- cubic NaPbSb (space group F-43m): DFT (PBEsol) wavenumber of the lowest-lying optical phonon at the Brillouin zone centre (negative if imaginary) 93.30 cm^-1
- trigonal ordered Si0.5Ge0.5 (space group P3m1), (0001)-plane biaxial strain: +4.5%: rVV10+SOC wavenumber of the lowest-lying optical phonon at the Brillouin zone centre (negative if imaginary) 55.89 cm^-1
- cubic TiRu4Pt (space group F-43m): DFT (r2SCAN) wavenumber of the lowest-lying optical phonon at the Brillouin zone centre (negative if imaginary) -106.7 cm^-1
- tetragonal Ni2B (dinickel boride) (space group I4/mcm), (001)-plane biaxial strain: -1%: HSE03 wavenumber of the lowest-lying optical phonon at the Brillouin zone centre (negative if imaginary) 123.1 cm^-1
- CaYPS (space group R3m): PET-OMat-S (machine-learned potential) wavenumber of the lowest-lying optical phonon at the Brillouin zone centre (negative if imaginary) 134.5 cm^-1, Tr(κ_L)/3 at 300 K 8.092 W m⁻¹ K⁻¹, lattice contribution to the thermal conductivity normal to the c axis at 300 K 9.129 W m⁻¹ K⁻¹, c-axis phonon thermal conductivity κ_ph at T = 300 K 6.018 W m⁻¹ K⁻¹, average lattice thermal conductivity of the isotopically pure crystal at 300 K 8.285 W m⁻¹ K⁻¹
- trigonal Sc2C (discandium carbide) (space group P-3m1), (0001)-plane biaxial strain: -0.5%: DFT (r2SCAN) wavenumber of the lowest-lying optical phonon at the Brillouin zone centre (negative if imaginary) 205.4 cm^-1
- trigonal CTi2 (space group P-3m1): MACE-MPA-0 (machine-learned potential) wavenumber of the lowest-lying optical phonon at the Brillouin zone centre (negative if imaginary) 202.8 cm^-1
- tetragonal ordered Mg0.6Zn0.4Se (space group I-4m2): hybrid DFT (HSE06) wavenumber of the lowest-lying optical phonon at the Brillouin zone centre (negative if imaginary) 50.79 cm^-1
- K2Sn2PSb (space group P3m1): hybrid DFT (HSE06) wavenumber of the lowest-lying optical phonon at the Brillouin zone centre (negative if imaginary) 35.37 cm^-1
- trigonal ordered SnSe1.5Te0.5 (space group P3m1): rVV10 wavenumber of the lowest-lying optical phonon at the Brillouin zone centre (negative if imaginary) 22.50 cm^-1
- akimotoite (magnesium metasilicate) (space group R-3), uniaxially strained by -0.75% along [1-100]: DFT (r2SCAN) wavenumber of the lowest-lying optical phonon at the Brillouin zone centre (negative if imaginary) 290.6 cm^-1, mean electronic dielectric constant ε_∞ 2.993, n_avg (long-wavelength limit, mean over directions) 1.730; vs expt.: unstrained MgSiO3 (Pbca): electronic permittivity = 2.66 (along c, 60 K, polarised infrared reflectance); unstrained MgSiO3 (clinoenstatite, P21/c): refractive index = 1.66 (at 589 nm)
- tetragonal ordered BaS0.25Se0.75 (space group P4/mmm): DFT (r2SCAN) wavenumber of the lowest-lying optical phonon at the Brillouin zone centre (negative if imaginary) 40.31 cm^-1
- monoclinic Tl2PdHgBr6 (space group C2/m): SevenNet-l3i5 (machine-learned potential) wavenumber of the lowest-lying optical phonon at the Brillouin zone centre (negative if imaginary) 10.25 cm^-1
- cubic CrS2 (chromium disulfide) (space group Pa-3): DFT (PBEsol) wavenumber of the lowest-lying optical phonon at the Brillouin zone centre (negative if imaginary) 144.1 cm^-1
- Hf2TaIr (space group P4/mmm), on the lattice of Hf2TaNi: DFT (r2SCAN) wavenumber of the lowest-lying optical phonon at the Brillouin zone centre (negative if imaginary) 101.8 cm^-1
- rhombohedral ordered InAs0.75Sb0.25 (space group R3m): MACE-MPA-0 (machine-learned potential) wavenumber of the lowest-lying optical phonon at the Brillouin zone centre (negative if imaginary) 29.94 cm^-1
- rhombohedral RuNi2Ag (space group R-3m): DFT (r2SCAN) wavenumber of the lowest-lying optical phonon at the Brillouin zone centre (negative if imaginary) 67.64 cm^-1
- Ag3CuCl4 (space group I-42m), +1.2% biaxial strain in the (100) plane: MACE-MPA-0 (machine-learned potential) wavenumber of the lowest-lying optical phonon at the Brillouin zone centre (negative if imaginary) 31.28 cm^-1
- tetragonal Rb3TlCl4 (space group I4/mmm), (100)-plane biaxial strain: -1.5%: DFT (r2SCAN) wavenumber of the lowest-lying optical phonon at the Brillouin zone centre (negative if imaginary) 10.06 cm^-1, mean electronic dielectric constant ε_∞ 2.693, n_avg (long-wavelength limit, mean over directions) 1.641
- orthorhombic Mg3STe2 (space group Imm2): DFT (PBEsol) wavenumber of the lowest-lying optical phonon at the Brillouin zone centre (negative if imaginary) 49.99 cm^-1
- orthorhombic Sc2Ni2Si (space group Immm): HSE12s wavenumber of the lowest-lying optical phonon at the Brillouin zone centre (negative if imaginary) 164.3 cm^-1
- orthorhombic Sc6AlN7 (space group Immm): hybrid DFT (HSE06) wavenumber of the lowest-lying optical phonon at the Brillouin zone centre (negative if imaginary) -70.76 cm^-1
- YNi4Cu (space group F-43m): DFT (PBEsol) wavenumber of the lowest-lying optical phonon at the Brillouin zone centre (negative if imaginary) 110.9 cm^-1
- tetragonal ordered GaP0.2As0.8 (space group I-4m2), (001) in-plane biaxial strain of +1.6%, no out-of-plane cell relaxation: hybrid DFT (HSE06) wavenumber of the lowest-lying optical phonon at the Brillouin zone centre (negative if imaginary) 65.43 cm^-1